Relaxed structures from a DFT study of Pb on Zr's site in ZrSiO4 (I41/amd)

They can include metastable forms and reference structures, such as a clean host or a free molecule. Learned potentials proposed many of the starting structures, and made any amorphous part.

A periodic cell (O64PbSi16Zr15), relaxed in DD-RSH-CAM:
96
Lattice="6.6226 -6.6226 5.988 6.6226 6.6226 5.988 -6.6226 -6.6226 5.988" pbc="T T T"
O -1.209 -1.656 2.668
O 1.21 -1.656 2.668
Si 0 -1.657 3.742
Zr 3.314 1.657 3.742
O 3.318 -2.865 4.162
O 3.318 -0.448 4.161
O 0 -2.866 4.815
O 0 -0.447 4.815
Zr 0 -4.968 5.243
Si 3.306 -1.656 5.234
O -4.518 -4.97 5.657
O -2.103 -4.966 5.661
O 2.103 -4.966 5.66
O 4.518 -4.97 5.657
O 2.103 1.653 5.66
O 4.519 1.656 5.657
O 2.098 -1.657 6.308
O 4.494 -1.657 6.344
Si -3.312 -4.967 6.736
Si 3.312 -4.967 6.736
Zr 0 -1.656 6.732
Pb 6.624 -1.656 6.735
Si 3.312 1.654 6.735
Zr 6.623 4.965 6.74
O 6.623 -3.785 7.128
O 6.623 0.472 7.128
O 0.001 -6.173 7.159
O 6.623 -6.181 7.163
O 0 -3.756 7.152
O 6.623 2.869 7.164
O -3.313 -6.177 7.812
O 3.313 -6.176 7.811
O -3.309 -3.761 7.815
O 3.31 -3.761 7.815
O 3.31 0.448 7.814
O 3.313 2.863 7.811
Zr -3.31 -8.28 8.227
Zr 3.311 -8.28 8.229
Si 0 -4.962 8.231
Si 6.623 -4.973 8.237
Zr 3.303 -1.656 8.244
Si 6.623 1.66 8.238
O -1.209 -8.279 8.638
O 1.21 -8.279 8.637
O -1.207 -1.657 8.653
O 1.207 -1.657 8.653
O 5.395 -1.657 8.695
O 7.851 -1.657 8.695
O -1.209 -4.956 9.305
O 1.21 -4.956 9.305
O 5.415 -4.961 9.31
O 7.831 -4.962 9.31
O 5.414 1.648 9.31
O 7.832 1.649 9.31
Si 0.001 -8.279 9.711
Zr 3.309 -4.965 9.731
Si 0 -1.657 9.73
Si 6.623 -1.656 9.749
Zr 3.309 1.653 9.73
Zr 9.937 1.653 9.728
O 3.305 -9.488 10.15
O 3.305 -7.07 10.149
O 3.3 -2.866 10.155
O 9.946 -2.866 10.155
O 3.3 -0.447 10.155
O 9.946 -0.447 10.156
O 0 -9.507 10.765
O 0 -7.051 10.764
O 0 -2.863 10.807
O 6.623 -2.867 10.822
O 0 -0.45 10.807
O 6.623 -0.447 10.822
Zr 0.001 -11.599 11.215
Si 3.317 -8.279 11.222
Zr 0.001 -4.959 11.217
Zr 6.623 -4.968 11.233
Si 3.306 -1.656 11.229
Si 9.94 -1.657 11.229
O 2.104 -4.966 11.645
O 4.521 -4.97 11.648
O 2.129 -8.279 12.332
O 4.525 -8.279 12.296
O 2.099 -1.656 12.307
O 4.517 -1.656 12.3
O 8.729 -1.656 12.301
O 11.146 -1.656 12.307
Si 3.311 -4.969 12.724
Zr 6.622 -1.657 12.724
O 6.623 -6.18 13.141
O 6.623 -3.763 13.148
O 3.313 -6.175 13.802
O 3.31 -3.759 13.799
Zr 3.321 -8.279 14.231
Si 6.623 -4.973 14.218
O 5.413 -4.98 15.292
O 7.832 -4.979 15.292

A periodic cell (O64PbSi16Zr15, charge -1, net moment 1 μB), relaxed in DD-RSH-CAM:
96
Lattice="6.6226 -6.6226 5.988 6.6226 6.6226 5.988 -6.6226 -6.6226 5.988" pbc="T T T"
O -1.215 -1.657 2.677
O 1.215 -1.657 2.677
Si 0 -1.657 3.742
Zr 3.316 1.659 3.742
O 3.297 -2.865 4.154
O 3.297 -0.447 4.154
O 0 -2.872 4.806
O 0 -0.442 4.806
Zr 0.001 -4.964 5.249
Si 3.252 -1.656 5.229
O -4.514 -4.97 5.653
O -2.102 -4.964 5.665
O 2.102 -4.964 5.665
O 4.514 -4.97 5.654
O 2.102 1.651 5.665
O 4.514 1.657 5.654
O 2.03 -1.656 6.283
O 4.39 -1.656 6.357
Si -3.313 -4.966 6.736
Si 3.313 -4.966 6.736
Zr 0.001 -1.657 6.739
Pb 6.623 -1.657 6.736
Si 3.313 1.653 6.736
Zr 6.623 4.966 6.732
O 6.623 -3.89 7.114
O 0 -3.759 7.149
O 6.623 0.577 7.114
O 0 -6.17 7.169
O 6.623 -6.25 7.189
O 6.623 2.937 7.189
O -3.315 -6.177 7.807
O 3.316 -6.178 7.807
O -3.309 -3.765 7.818
O 3.309 -3.765 7.818
O 3.309 0.452 7.818
O 3.316 2.864 7.807
Zr -3.315 -8.279 8.223
Zr 3.316 -8.279 8.222
Si 0 -4.957 8.234
Si 6.623 -5.028 8.243
Zr 3.315 -1.657 8.242
Si 6.623 1.715 8.242
O -1.215 -8.28 8.608
O 1.216 -8.28 8.608
O -1.209 -1.657 8.657
O 1.21 -1.657 8.658
O 5.349 -1.657 8.802
O 7.897 -1.657 8.802
O 5.414 -4.983 9.318
O 7.832 -4.983 9.318
O -1.217 -4.937 9.295
O 1.218 -4.937 9.295
O 5.414 1.67 9.318
O 7.832 1.67 9.318
Si 0 -8.279 9.682
Zr 3.307 -4.963 9.729
Si 0 -1.657 9.73
Zr 3.307 1.65 9.73
Zr 9.939 1.65 9.731
Si 6.623 -1.657 9.778
O 3.327 -9.488 10.142
O 3.327 -7.071 10.142
O 3.281 -2.874 10.165
O 9.965 -2.874 10.165
O 3.281 -0.439 10.165
O 9.965 -0.439 10.165
O 0 -9.553 10.658
O 0 -7.005 10.658
O 0 -2.866 10.802
O 0 -0.447 10.802
O 6.623 -2.872 10.852
O 6.623 -0.441 10.851
Zr 0 -11.587 11.218
Si 3.372 -8.279 11.217
Zr 0 -4.971 11.218
Zr 6.623 -4.972 11.236
Si 3.301 -1.656 11.225
Si 9.945 -1.656 11.225
O 2.109 -4.966 11.641
O 4.521 -4.972 11.653
O 2.233 -8.279 12.345
O 4.594 -8.279 12.271
O 2.103 -1.656 12.311
O 4.513 -1.657 12.291
O 8.732 -1.657 12.291
O 11.144 -1.657 12.311
Si 3.31 -4.97 12.724
Zr 6.623 -1.656 12.724
O 6.623 -6.177 13.137
O 6.623 -3.766 13.156
O 3.314 -6.17 13.806
O 3.307 -3.759 13.795
Zr 3.308 -8.279 14.23
Si 6.623 -4.978 14.223
O 5.405 -4.998 15.283
O 7.841 -4.998 15.283

A periodic cell (O64PbSi16Zr15, charge -2), relaxed in DD-RSH-CAM with forces of up to 0.13 eV/Å left:
96
Lattice="6.6226 -6.6226 5.988 6.6226 6.6226 5.988 -6.6226 -6.6226 5.988" pbc="T T T"
O -1.225 -1.657 2.7
O 1.226 -1.658 2.7
Si 0 -1.659 3.75
Zr 3.314 1.654 3.751
O 3.288 -2.869 4.153
O 3.291 -0.451 4.154
O 0 -2.884 4.799
O 0 -0.434 4.8
Si 3.211 -1.66 5.23
Zr 0 -4.96 5.259
O -4.511 -4.972 5.655
O -2.103 -4.964 5.679
O 2.103 -4.964 5.679
O 4.511 -4.972 5.655
O 2.103 1.644 5.679
O 4.512 1.654 5.655
O 1.967 -1.658 6.247
O 4.3 -1.665 6.381
Si -3.317 -4.965 6.744
Si 3.317 -4.965 6.744
Zr 0 -1.659 6.748
Pb 6.623 -1.658 6.745
Si 3.318 1.646 6.744
Zr 6.623 4.964 6.739
O 6.622 -3.982 7.107
O 6.623 0.665 7.107
O 6.623 -6.314 7.24
O 0 -6.171 7.183
O 0 -3.765 7.154
O 6.623 2.999 7.244
O -3.319 -6.18 7.809
O 3.319 -6.18 7.809
O -3.309 -3.772 7.834
O 3.309 -3.772 7.834
O 3.311 0.451 7.832
O 3.319 2.861 7.808
Zr -3.322 -8.283 8.228
Zr 3.322 -8.283 8.229
Si 0 -4.958 8.245
Zr 3.332 -1.66 8.246
Si 6.623 -5.07 8.259
Si 6.623 1.753 8.259
O -1.22 -8.282 8.597
O 1.22 -8.282 8.597
O -1.213 -1.66 8.67
O 1.213 -1.66 8.67
O 5.305 -1.66 8.902
O 7.941 -1.66 8.903
O 5.413 -4.993 9.335
O 7.832 -4.993 9.335
O -1.226 -4.919 9.292
O 1.226 -4.919 9.292
O 5.413 1.673 9.335
O 7.832 1.674 9.335
Si 0 -8.282 9.671
Zr 3.308 -4.968 9.74
Si 0 -1.659 9.738
Zr 3.309 1.649 9.737
Zr 9.937 1.649 9.736
Si 6.623 -1.66 9.804
O 3.336 -9.492 10.141
O 3.332 -7.073 10.142
O 3.26 -2.885 10.184
O 9.986 -2.885 10.183
O 3.259 -0.433 10.184
O 9.986 -0.433 10.184
O 0 -9.599 10.575
O 0 -6.964 10.572
O 0 -2.872 10.806
O 0 -0.445 10.806
O 6.623 -2.879 10.879
O 6.623 -0.44 10.879
Zr 0 -11.572 11.229
Si 3.412 -8.283 11.217
Zr 0 -4.991 11.23
Zr 6.623 -4.981 11.249
Si 3.3 -1.659 11.23
Si 9.946 -1.659 11.23
O 2.111 -4.969 11.643
O 4.521 -4.978 11.668
O 4.656 -8.28 12.235
O 2.106 -1.659 12.32
O 4.511 -1.66 12.293
O 8.734 -1.659 12.293
O 11.139 -1.659 12.321
O 2.323 -8.287 12.368
Si 3.305 -4.977 12.732
Zr 6.623 -1.66 12.732
O 6.623 -6.177 13.144
O 6.623 -3.77 13.171
O 3.312 -6.172 13.82
O 3.304 -3.762 13.796
Zr 3.291 -8.283 14.233
Si 6.623 -4.982 14.233
O 5.397 -5.021 15.28
O 7.849 -5.021 15.28

A periodic cell (O64PbSi16Zr15, charge +1, net moment 1 μB), relaxed in DD-RSH-CAM:
96
Lattice="6.6226 -6.6226 5.988 6.6226 6.6226 5.988 -6.6226 -6.6226 5.988" pbc="T T T"
O -1.209 -1.661 2.671
O 1.21 -1.661 2.671
Si 0 -1.65 3.745
Zr 3.3 1.648 3.736
O 3.33 -2.866 4.162
O 3.323 -0.447 4.161
O 0 -2.865 4.816
O 0 -0.443 4.82
Si 3.311 -1.656 5.231
Zr 0 -4.963 5.279
O -4.524 -4.979 5.653
O -2.106 -4.968 5.663
O 2.107 -4.968 5.663
O 4.524 -4.979 5.653
O 4.573 1.617 5.705
O 2.129 1.655 5.65
O 2.109 -1.657 6.31
O 4.503 -1.653 6.343
Si -3.318 -4.971 6.736
Si 3.318 -4.971 6.735
Pb 6.623 -1.802 6.707
Zr 0 -1.644 6.72
Si 3.324 1.649 6.742
Zr 6.623 4.99 6.735
O 6.623 -3.851 7.12
O 0 -3.753 7.15
O 6.623 2.898 7.146
O 0 -6.168 7.154
O 6.623 -6.209 7.166
O 6.623 0.493 7.238
O -3.318 -6.176 7.815
O 3.318 -6.176 7.815
O -3.323 -3.765 7.815
O 3.324 -3.765 7.815
O 3.321 0.445 7.823
O 3.313 2.862 7.811
Zr -3.31 -8.283 8.227
Zr 3.311 -8.283 8.227
Si 0 -4.959 8.221
Si 6.623 -5.014 8.249
Zr 3.296 -1.66 8.244
Si 6.623 1.833 8.319
O -1.208 -8.261 8.643
O 1.208 -8.261 8.643
O -1.205 -1.649 8.639
O 1.206 -1.649 8.639
O 5.404 -1.654 8.665
O 7.841 -1.653 8.666
O -1.207 -4.955 9.3
O 1.208 -4.955 9.3
O 5.416 -4.981 9.316
O 7.83 -4.981 9.316
O 5.398 1.702 9.313
O 7.847 1.701 9.313
Si 0 -8.265 9.716
Zr 3.323 -4.974 9.724
Si 0 -1.65 9.71
Si 6.623 -1.646 9.738
Zr 3.284 1.653 9.734
Zr 9.962 1.653 9.734
O 3.293 -9.489 10.15
O 3.3 -7.069 10.149
O 3.293 -2.876 10.157
O 9.953 -2.876 10.157
O 3.309 -0.453 10.152
O 9.937 -0.453 10.152
O 0 -9.522 10.748
O 0 -7.058 10.811
O 0 -2.86 10.781
O 6.623 -2.86 10.808
O 0 -0.453 10.796
O 6.623 -0.43 10.805
Zr 0.001 -4.912 11.141
Zr 0 -11.629 11.198
Si 3.312 -8.279 11.219
Zr 6.623 -4.962 11.236
Si 3.308 -1.662 11.228
Si 9.938 -1.662 11.228
O 4.495 -4.967 11.639
O 2.05 -5.005 11.693
O 2.12 -8.276 12.331
O 4.515 -8.279 12.298
O 2.098 -1.658 12.302
O 4.519 -1.658 12.301
O 8.727 -1.658 12.301
O 11.148 -1.658 12.302
Si 3.3 -4.973 12.73
Zr 6.623 -1.658 12.72
O 6.623 -6.169 13.129
O 6.623 -3.758 13.141
O 3.302 -6.177 13.81
O 3.31 -3.761 13.799
Zr 3.327 -8.282 14.231
Si 6.623 -4.969 14.211
O 5.416 -4.984 15.287
O 7.829 -4.984 15.287
